Compound	Space group	Case	Theory	Result	experimental value
ordered Ba0.5Ca0.5WO4	I-4, tetragonal	-1% biaxial strain in the (001) plane	HSE06@PBE	calculated smallest direct gap 6.141 eV	-
CaI2	Pnnm	+0.8% uniaxial strain along [010]	PET-MAD-S 1.6 (machine-learned potential)	volume 41.5 Å³ per atom	-
HfSiO4	P63mc	-	MACE-MPA-0 (machine-learned potential)	volume 23.4 Å³ per atom	HfSiO4 (I41/amd): volume = 10.73 Å³/atom (diffraction)
Mg2PBr	R3m	on the lattice of Mg2AsBr	PBE0	calculated band gap 1.82 eV	-
HfO8Ti2V	Cmmm, orthorhombic	-	SevenNet-l3i5 (machine-learned potential)	volume 11.1 Å³ per atom	-
CuSScSe	Pmm2, orthorhombic	-	DFT (PBEsol)	formation energy -1.05 eV per atom	-
ordered Ga0.75Al0.25As	P-4m2, tetragonal	-	GW (G0W0@PBEsol)	calculated band gap 1.50 eV	Ga0.75Al0.25As (alloy, F-43m): band gap = 1.81 eV (film, 300 K, direct, reflectivity)
half-Heusler GeNiTi	F-43m, cubic	-	TASK	calculated smallest direct gap 1.794 eV	-
AlRu2Ti	P4/mmm, tetragonal	+1% uniaxial strain along [001]	DFT (PBE)	calculated band gap 0.00 eV	-
CoF4Fe	Cmmm, orthorhombic	-	revPBE	formation energy -1.89 eV per atom	-
CdMg2Pb	Pmm2, orthorhombic	-	MACE-MPA-0 (machine-learned potential)	volume 24.3 Å³ per atom	-
Ga3AsBi2	P3m1	-	DFT (PBEsol)	volume 28.6 Å³ per atom	-
F7MgNiTl2	Imma, orthorhombic	-	PBE+U	formation energy -2.58 eV per atom	-
SrTiO3 (strontium titanate)	P4mm, tetragonal	-	MACE-MPA-0 (machine-learned potential)	volume 12.3 Å³ per atom	SrTiO3 (Pm-3m): volume = 11.85 Å³/atom (diffraction)
NbO4V	I4_1md, tetragonal	-	revPBE	density of states within about 0.4 eV of the Fermi level 0.369 states/eV per atom; spin polarisation near the Fermi level 88.55 %; largest spin moment on one atom 1.630 μB	-
BaO2Sn	R3m, rhombohedral	-	DFT (PBE)	hole mass (harmonic mean over directions) 1.122 m_e	-